Simulation summary

HSE06 hybrid DFT run on monoclinic BaSrMg₂Zn₂P₄ (space group P2₁/m) finished: calculated band gap = 1.55 eV
HSE06 hybrid DFT run on tetragonal KAuS (space group I4/mmm) finished: calculated band gap = 2.14 eV
GW (G0W0@r²SCAN) run on BeAl2S4 (space group Fd-3m) finished: calculated band gap = 3.82 eV
HSE06 hybrid DFT run on rhombohedral Na₈Li(CN₂)₃(N₃)₃ (space group R3m) finished: calculated band gap = 4.17 eV
HSE06 hybrid DFT run on triclinic Cs₄HgCdSn₂ (space group P1̄) finished: calculated band gap = 0.57 eV
DD-RSH-CAM run on rhombohedral LiVO₃ (space group R3c) finished: calculated band gap = 4.66 eV [measured: LiVO3 (C2/c): band gap = 3.1 eV (powder, 295 K, diffuse reflectance)]
HSE06 hybrid DFT run on Hg2GeTe4 (space group Pc) finished: calculated band gap = 0.84 eV [measured: Hg2GeTe4 (I-4): band gap = 0.4 eV (polycrystal, Goldsmid-Sharp estimate from the measured Seebeck maximum)]
HSE06 hybrid DFT run on scheelite-type NaBiW₂O₈ (space group I4̄) finished: calculated band gap = 4.22 eV [measured: NaBiW2O8 (alloy, I41/a): band gap = 3.47 eV (optical absorption)]
r2SCAN meta-GGA run on hexagonal TiNi₃ (space group P6₃/mmc) finished: calculated band gap = 0.00 eV
r²SCAN+rVV10 run on monoclinic Cs₄In₄O₇ (space group C2) finished: calculated band gap = 2.04 eV
r2SCAN meta-GGA run on hexagonal CaPt₅ (space group P6/mmm) finished: calculated band gap = 0.00 eV
HSE06 hybrid DFT run on trigonal NaLuF₄ (space group P3) finished: calculated band gap = 9.72 eV
HSE06+D3 run on rhombohedral Li₂Sn₂Te₃ (space group R3̄m) finished: calculated band gap = 0.87 eV
HSE06 hybrid DFT run on tetragonal Mg₂Zn₇V₆O₂₄ (space group I4̄) finished: calculated band gap = 4.50 eV
r²SCAN+rVV10 run on tetragonal Na₂PdH₄ (space group I4/mmm) finished: calculated band gap = 2.46 eV
r2SCAN meta-GGA run on tetragonal BaCu₂Se₂ (space group I4/mmm) finished: calculated band gap = 0.69 eV [measured: BaCu2Se2 (Pnma): band gap = 1.8 eV (powder, 295 K, diffuse reflectance)]
r2SCAN meta-GGA run on CaGa4As4 (space group P-3m1) finished: calculated band gap = 0.39 eV
r²SCAN+U run on LiFe2Rh3O8 (space group P4332) finished: calculated band gap = 1.12 eV
HSE06 hybrid DFT run on PbMg2O4 (space group Pbam) finished: calculated band gap = 2.59 eV
r²SCAN+rVV10 run on orthorhombic CsSrAsSe₄ (space group Pnma) finished: calculated band gap = 1.52 eV
r2SCAN meta-GGA run on monoclinic Ni₄(SeO₃)₂ClF₃ (space group Pc) finished: calculated band gap = 2.52 eV
r2SCAN meta-GGA run on orthorhombic Ba₂LaAuO₄(O₂) (space group Pmc2₁) finished: calculated band gap = 2.31 eV
HSE06 hybrid DFT run on tetragonal ZnVN₂ (space group I4̄2d) finished: calculated band gap = 0.74 eV
HSE06 hybrid DFT run on LiIn3GaP3TeS (space group P2) finished: calculated band gap = 1.77 eV